Calculated properties

NiRuSe4 (P2_1/c) | r²SCAN linear response, mean field | mean-field Néel temperature by linear response 239 K
GaNi7 (Fm-3m) | PBE | volume 11.2 Å³/atom
L21 AlNi2Zr | r²SCAN | volume 14.1 Å³/atom
O6W2Zr (P4_2/mnm) | r²SCAN | bulk modulus 246 GPa
CsCl-type RbI (Pm-3m) | DD-RSH-CAM with spin-orbit coupling | calculated excess of the least direct gap over the band gap by DD-RSH-CAM 0.00 eV
Cl6FeMo (R3) | r²SCAN+U+rVV10 | density 3.42 g/cm³ | energy above competing phases 55 meV/atom
IrO8Pt5 (P-4m2) | r²SCAN (remark: the magnetic order is undecided) | largest atomic moment 0.41 μB | magnetisation 0.07 T | size of the spin polarisation at Fermi level 2 % | lead of parallel spins over the best other order 3.1 meV per magnetic atom
HfO3Pb (Pna2_1) | PBE | volume 14.4 Å³/atom [experiment: HfO3Pb (Pbam): volume 14.10 Å³/atom (100 K, diffraction)]
Cl3CrIn (Cc) | r²SCAN+U+rVV10 | largest atomic moment 3.43 μB | magnetisation 0.00 T | lead of parallel spins over the best other order -16 meV per magnetic atom
ScSi2Y (Amm2) | r²SCAN | density 3.95 g/cm³ | energy above competing phases 32 meV/atom | cohesive energy 5.22 eV/atom | states at Fermi level 0.50 per eV per atom
BiMg2Na2Sb (P4mm) | HSE06 | calculated band gap 1.17 eV
NaMo2O4 (P-1) | r²SCAN+rVV10 | bulk modulus 109 GPa
Cs3Sb7 (P6_3mc) | r²SCAN | volume 68.1 Å³/atom
Na5CuO2(CO3) (Pmm2) | HSE06 | volume 15.1 Å³/atom
MgP4 (P21/c) | LAK | density 2.46 g/cm³ | energy above competing phases -90 meV/atom [experiment: density 2.56 g/cm³ (CdP4 type, powder, directly measured density)]
I4Mo3Se (C2/m) | r²SCAN | density 4.97 g/cm³ | energy above competing phases -2 meV/atom | cohesive energy 3.55 eV/atom
BaCa (Pm-3m) | PBE | density 2.79 g/cm³ | energy above competing phases 33 meV/atom | cohesive energy 1.86 eV/atom | states at Fermi level 1.83 per eV per atom
VMnSi4 (P4/mmm) | r²SCAN | shear modulus 138 GPa | Young's modulus 330 GPa
BeCl5Fe (C2/c) | r²SCAN+U | formation energy -1.23 eV/atom
HV2 (P4_2/mmc) | r²SCAN | volume 10.0 Å³/atom
NaMn2PO (P4mm) | HSE06 | calculated least direct gap 0.82 eV
NaCo3Se6 (P-31m) | r²SCAN | volume 21.7 Å³/atom
O5RuV (Cmc2_1) | r²SCAN+U | density 3.68 g/cm³ | energy above competing phases 11 meV/atom
As3Rh3Ti2V (I-4m2) | r²SCAN | energy above competing phases 46 meV/atom | states at Fermi level 0.21 per eV per atom